First-principles data

B1WC predicts that a neutral titanium monovacancy (5-fold site) in Ti$_3$SiO$_8$ (Cm) (simulation box of 36 atoms) (remark: doubtful: the moment doesn't fit the electron count, so bands are partly filled on this k-mesh) has a theoretical max. energy gap near E$_F$ of 1.883 eV, a theoretical occupied-unoccupied gap of 0.000 eV, a net magnetic moment of the simulation cell (spin only) of 3 μB and a largest local spin magnetic moment μ$_{spin}$ of 1.289 μB.
HISS predicts that substitutional iodine on the tellurium site (site 1 of 2) in MgCu$_2$SiSTe$_3$ (Cm) (on 1 of 12 sublattice sites) has a theoretical max. energy gap near E$_F$ of 1.210 eV, a theoretical occupied-unoccupied gap of 1.210 eV, a net magnetic moment of the simulation cell (spin only) of 1 μB and a largest local spin magnetic moment μ$_{spin}$ of 0.264 μB.
r2SCAN50 gives substitutional tellurium on the selenium site (3-fold site) in Se$_2$Cl (C2/m) (on 1 of 24 sublattice sites) a theoretical max. energy gap near E$_F$ of 3.706 eV and a theoretical occupied-unoccupied gap of 3.706 eV.
HSE06 predicts that substitutional gold on the cadmium site in CdInPS (R3m) (on 1 of 7 sublattice sites) has a theoretical max. energy gap near E$_F$ of 1.385 eV and a theoretical occupied-unoccupied gap of 0.000 eV.
HSE06 predicts that substitutional bismuth on the phosphorus site (site 1 of 4) in β-ZnP$_2$ (on 1 of 32 sublattice sites) (remark: doubtful: the cell isn't fully relaxed) has a theoretical max. energy gap near E$_F$ of 1.053 eV and a theoretical occupied-unoccupied gap of 1.053 eV. When undoped ZnP2 (beta, monoclinic, P21/c) is measured, the band gap is 1.6 eV (exciton optical spectroscopy).
LDA gives a neutral phosphorus monovacancy (site 4 of 8) in In$_6$GaAlP$_8$ (R3m) (simulation box of 48 atoms) a theoretical max. energy gap near E$_F$ of 0.235 eV and a theoretical occupied-unoccupied gap of 0.000 eV.
HSE06 gives Hg substituting for Ga (site 1 of 3) in Ga5AlN6 (Pmm2) (1 in 20) a theoretical max. energy gap near E$_F$ of 2.221 eV and a theoretical occupied-unoccupied gap of 0.000 eV.
HSE06 gives a neutral sulfur monovacancy (site 1 of 2) in Cd$_2$OS (Cm) (simulation box of 32 atoms) a theoretical max. energy gap near E$_F$ of 1.623 eV and a theoretical occupied-unoccupied gap of 1.623 eV.
HSE06 gives InAl$_3$P$_2$Sb$_2$ (Cmm2) a theoretical max. energy gap near E$_F$ of 1.113 eV and a theoretical occupied-unoccupied gap of 1.113 eV.
HSE06+D3(BJ) predicts that a neutral iodine monovacancy in ZrI$_3$ (P$\bar{3}$1m) (simulation box of 24 atoms) has a theoretical max. energy gap near E$_F$ of 0.707 eV.
LDA predicts that a neutral lead monovacancy (site 1 of 4) in Pb$_3$SSe$_2$ (P$\bar{1}$) (simulation box of 24 atoms) has a theoretical max. energy gap near E$_F$ of 0.212 eV and a theoretical occupied-unoccupied gap of 0.000 eV.
HSE06 gives Ag$_2$CO$_3$ (P2$_1$/m) (remark: doubtful: it relaxed to a cell whose proportions differ from the given one's by over 8%) a theoretical max. energy gap near E$_F$ of 2.050 eV and a theoretical occupied-unoccupied gap of 2.050 eV. In the lab, it shows a band gap of 2.5 eV (monoclinic).